Computed values

r2SCAN meta-GGA gives AlNi5Fe2 (I4/mmm, #139) a volume of 11 Å³/atom. r2SCAN meta-GGA gives GaCo2Mn2Ge (Pmc21, #26) (remark: the magnetic order is undecided) a largest atomic moment of 3.48 μB, a magnetisation of 1.37 T, a size of the spin polarisation at Fermi level of 10 % and a lead of parallel spins over the best other order of 1 meV per magnetic atom. r2SCAN meta-GGA predicts that Co2HoGe2 (I4/mmm, #139) has a volume of 16 Å³/atom. Experimentally, MoFeCa2O6 (P21/c) has a volume of 11.52 Å³/atom (diffraction). r²SCAN+U predicts that MoFeCa2O6 (P21/c, #14) has a volume of 12 Å³/atom. r2SCAN meta-GGA predicts that La2CaO2 (I4/mmm, #139) has an elongation of the equilibrium shape of 1, a flatness of the equilibrium shape of 1.27, a mean surface energy of the equilibrium shape of 0.49 J/m², a formation energy of a 5 nm particle of -2.301 eV per atom and a sphericity of the equilibrium shape of 0.88. r²SCAN+rVV10 predicts that the (0001) surface of CaMg2As2 (P-3m1) has a surface energy of 0.8 J/m2. HSE06 hybrid DFT gives ordered Mg0.4Cd0.6S (I-4m2, #119) a theoretical least direct gap of 2.92 eV and a theoretical band gap with spin-orbit coupling of 2.90 eV. r²SCAN+U ΔSCF, scaled to measurement predicts that Ga3MgLaO7 (Cmm2, #35) has an estimated energy of Ce³⁺'s lowest 4f-5d absorption of 3.35 eV.